Computed values

formula, case, method, remark, result, measured
tetragonal polymorph of HfO2 (P42/nmc) with silicon replacing 12.5% of the host cations, "zero pressure, one Hf28Si4O64 SQS", PBEsol, "not checked against measurements; the tetragonal cell is distorted, and is tetragonal only on average", calculated band gap (counting any defect levels) 4.00 eV, -
Y/Ta co-doped tetragonal ZrO2 (P42/nmc) with 6.25% Y and 6.25% Ta on the cation sites, "zero pressure, one Zr28Y2Ta2O64 SQS", HSE06, not checked against measurements, calculated band gap (counting any defect levels) 5.58 eV, -
the 180° domain wall on (010) in polar orthorhombic (Pca21) ZrO2, "with the tetragonal pattern reversed and the polar layers shifted by half a cell, strained across the polar axis by -1.5% along a and 0% along b", HSE06 on r²SCAN+rVV10 geometries, not checked against measurements, "calculated band gap (of a single domain, on the supercell's k-mesh) 5.56 eV; calculated band gap (with the walls, on the supercell's k-mesh) 5.39 eV; valence-band edge shift with respect to the single domain 0.08 eV; ΔE_CBM (vs. single domain) -0.09 eV", -
Si-doped polar orthorhombic (Pca2_1) HfO2 with Si on 6.25% of the cation sites and uncompensated vacancies on 1.56% of the O sites, "zero pressure, one Hf30Si2O63 SQS", r2SCAN, not checked against measurements, calculated band gap (counting any defect levels) 1.80 eV, -
anatase-structured TiO2, "film orientation: (101), biaxial strain: +2%, SG: C2/m", HSE06 on r²SCAN+rVV10 geometries, not checked against measurements, calculated band gap 3.71 eV, -
polar orthorhombic (Pca21) ZrO2 with Al on 12.5% of the cation sites and compensating vacancies on 3.12% of the O sites, "stress-free, one quasi-random Zr28Al4O62 cell, uniform polarization reversal with oxygen crossing the cation planes, through Pbcm", HSE06 on r²SCAN+rVV10 geometries, the polar phase is strongly distorted, calculated band gap (at the transition state) 5.04 eV, -
a (001) superlattice of rutile TiO2 and GeO2, "1 and 1 cation planes in turn, stress-free, space group Cmmm", HSE06 on r²SCAN+rVV10 geometries, not checked against measurements, calculated band gap 2.93 eV, -
cubic perovskite SrGeO3, -, HSE06 on r²SCAN+rVV10 geometries, its symmetry isn't settled, calculated band gap 2.10 eV, band gap = 2.7 eV (cubic perovskite)
polar orthorhombic (Pca21) ZrO2 with In on 6.25% of the cation sites and compensating vacancies on 1.56% of the O sites, "(111) film at 0% biaxial strain, one quasi-random Zr30In2O63 cell", LDA, not checked against measurements, calculated band gap (counting any defect levels) 3.41 eV, -
single-layer Ga2Se3 with an α-In2Se3-type structure, "relaxed from a polar start, fourfold metal below and sixfold above", HSE06 on r²SCAN+rVV10 geometries, not checked against measurements, calculated band gap 1.86 eV, -
"Al,Y-codoped polar orthorhombic (Pca2_1) Hf0.5Zr0.5O2 with Al on 3.12% and Y on 3.12% of the cation sites and compensating vacancies on 1.56% of the O sites", "σ = 0, Hf15Zr15AlYO63 SQS (one configuration), lowest path found for P reversal of 32 f.u., no constraint on the path", HSE06 on r²SCAN+rVV10 geometries, -, calculated band gap (at the transition state) 5.77 eV, -
Ba-substituted polar orthorhombic ZrO2 with Ba on 3.12% of cation sites and 1.56% of the O sites vacant to compensate it, "in-plane lattice fixed to the polar phase's (001) plane at +3% biaxial strain, most stable orientation of this phase, one Zr31BaO63 special quasirandom structure", LDA, not checked against measurements, calculated band gap (counting any defect levels) 3.65 eV, -
wurtzite AlN with Mg on 4.17% of the cation sites and Sn on 4.17% of the cation sites, "stress-free, one quasi-random Al44Mg2Sn2N48 cell, lowest unconstrained path found for polarization reversal in 48 formula units", HSE06 on r²SCAN+rVV10 geometries, -, calculated band gap (at the transition state) 4.47 eV, -
Al-substituted polar orthorhombic HfO2 with Al on 6.25% of cation sites and 1.56% of the O sites vacant to compensate it, "(111) epitaxial film, +2% biaxial strain, alloy modeled by one Hf30Al2O63 SQS, polarization reversal of 32 formula units along the lowest path found without constraints", HSE06 on r²SCAN+rVV10 geometries, -, calculated band gap (at the transition state) 5.54 eV, -
180° domain boundary on (11-20) in wurtzite ZnO, "armchair IDB, ε11 = ε22 = +1% (3 = polar axis)", r²SCAN+rVV10, not checked against measurements; small changes of the gap are unreliable, "calculated band gap (of a single domain, on the supercell's k-mesh) 1.22 eV; calculated band gap (with the walls, on the supercell's k-mesh) 1.22 eV; valence-band edge shift with respect to the single domain 0.03 eV; ΔE_CBM (vs. single domain) 0.02 eV", -
HfO2:Y (6.25 cat%) in the monoclinic P21/c phase with compensating V_O on 1.56% of sites, "in-plane lattice fixed to the polar phase's (001) plane at -3% biaxial strain, most stable orientation of this phase, one Hf30Y2O63 special quasirandom structure", HSE06 on r²SCAN+rVV10 geometries, not checked against measurements, calculated band gap (counting any defect levels) 5.10 eV, -
Y-substituted polar orthorhombic ZrO2 with Y on 6.25% of cation sites and 1.56% of the O sites vacant to compensate it, "biaxially strained (-3%) (111) film, single Zr30Y2O63 SQS, coherent polarization reversal, O-crossing path through Pbcm (cation planes traversed)", HSE06 on r²SCAN+rVV10 geometries, -, calculated band gap (at the transition state) 4.49 eV, -
"tetragonal (P42/nmc) phase of ZrO2 doped with Mg on 6.25% of cation sites, with 3.12% of the O sites vacant for charge compensation", "in-plane lattice fixed to the polar phase's (001) plane at 0% biaxial strain, most stable orientation of this phase, one Zr30Mg2O62 special quasirandom structure", HSE06 on r²SCAN+rVV10 geometries, "not checked against measurements; the tetragonal cell is distorted, and is tetragonal only on average", calculated band gap (counting any defect levels) 5.57 eV, -
the 180° domain wall on (100) in polar orthorhombic (Pca21) HfO2, "with the tetragonal pattern reversed and the polar layers in register, at +1% biaxial strain across the polar axis", r²SCAN+rVV10, not checked against measurements, "calculated band gap (of a single domain, on the supercell's k-mesh) 4.97 eV; calculated band gap (with the walls, on the supercell's k-mesh) 4.65 eV; valence-band edge shift with respect to the single domain 0.25 eV; ΔE_CBM (vs. single domain) -0.07 eV", -
"layered hexagonal phase of AlN with hafnium on 6.25% of the cation sites and a compensating cation-vacancy concentration of 2.08% of those sites, constrained to stay flat", "zero pressure, one Al44Hf3N48 SQS", HSE06 on r²SCAN+rVV10 geometries, this method missed its lab check, calculated band gap (counting any defect levels) 4.20 eV, -
Ca-substituted polar orthorhombic ZrO2 with Ca on 3.12% of cation sites and 1.56% of the O sites vacant to compensate it, "(001) film with εxx = εyy = -2% in the film plane, one Zr31CaO63 SQS supercell, homogeneous reversal, former spacer layers carrying the polarization afterwards and former polar layers acting as spacers", HSE06 on r²SCAN+rVV10 geometries, -, calculated band gap (at the transition state) 5.24 eV, -
wurtzite-phase AlN, "(0001) film, -1% epitaxial strain", G0W0@r²SCAN on r²SCAN+rVV10 geometries, the same calculation in HSE06 missed its lab check, calculated band gap 6.65 eV, -
"nitrogen-doped, oxygen-deficient rutile TiO2 (2 N_O and 1 O vacancy per 8-formula-unit supercell)", "zero-stress geometry, most favorable configuration found, SG Imm2", PBEsol, not checked against measurements, calculated band gap 1.85 eV, -
wurtzite GaN with Ca on 16.7% of the cation sites and Ti on 16.7% of the cation sites, "(0001) film at -2% biaxial strain, one quasi-random Ga32Ca8Ti8N48 cell", PBEsol, the same calculation in HSE06 missed its lab check, calculated band gap (counting any defect levels) 1.44 eV, -